PET-OMat-S+D3(BJ) (machine-learned potential) predicts that AlBr2Cl2Cu [Cm] (-2% uniaxial strain along [010]) has a volume of 23 Å^3/atom. MACE-MPA-0+D3(BJ) (machine-learned potential) gives Br3Cs2I3Sn2 [Pmmm] a volume of 43 Å^3/atom. PET-MAD-S 1.6 (machine-learned potential) predicts that Cd2Mg5O7 [I4/mmm] has a volume of 11 Å^3/atom. LDA gives rutile VO2 [P42/mnm] (remark: doubtful) a volume of 9 Å^3/atom. In the lab, it shows a volume of 9.77 Å³/atom (diffraction). GGA-PBE gives silicon carbide [Pmma] a volume of 11 Å^3/atom. Experimentally, SiC (R3m) has a volume of 10.33 Å³/atom (diffraction). MACE-MPA-0 (machine-learned potential) predicts that niobium disilicide [Fm-3m] has a volume of 19 Å^3/atom. Measurements on NbSi2 (P6222) find a volume of 14.60 Å³/atom (diffraction). GGA-PBEsol gives CaO4Zn3 [Amm2] (remark: doubtful: it relaxed to a cell whose proportions differ from the given one's by over 8%) a volume of 13 Å^3/atom. WC predicts that Au9In2Sn [P-3m1] has a volume of 18 Å^3/atom. SevenNet-l3i5 (machine-learned potential) gives As4CsFe4Sr [C2/m] a volume of 20 Å^3/atom. rev-vdW-DF2 predicts that Zr2S3Se [P-6m2] has a volume of 23 Å^3/atom. GGA-PBEsol gives Co3MgO4 [Amm2] (remark: not the ground state) a volume of 12 Å^3/atom. AM05 predicts that MoN2Ti [P-6m2] has a volume of 10 Å^3/atom.